DFT results

Compound & Symmetry & System & Method & Atomic volume [Å³ per atom] & experiment \\
\hline
In3Te4 & R-3m, no. 166 & -1.5% uniaxial strain along [1-100] & r²SCAN+D3(BJ) & 30.9 & - \\
ordered AlP0.25As0.5Sb0.25 & P-42m, no. 111 & - & GFN1-xTB (tight binding) & 22.4 & - \\
SnGeSi & P-3m1, no. 164 & - & AM05 & 25.7 & - \\
Ga4NP2Sb & Pmm2 & - & HISS+SOC & 19.2 & - \\
KInC2O6 & R-3, no. 148 & - & DFT-r2SCAN & 13.2 & - \\
Mg2FeH6 & Fm-3m & at 5 GPa & DFT (LDA) & 6.5 & Mg2FeH6 (Fm-3m) at ambient pressure: volume 7.38 Å³/atom (diffraction) \\
Ba3AlO5 & I4/mcm, no. 140 & - & DFT-r2SCAN & 16.9 & - \\
KP3 & I4/mcm, no. 140 & - & r²SCAN+D3(BJ)-ATM & 29.7 & - \\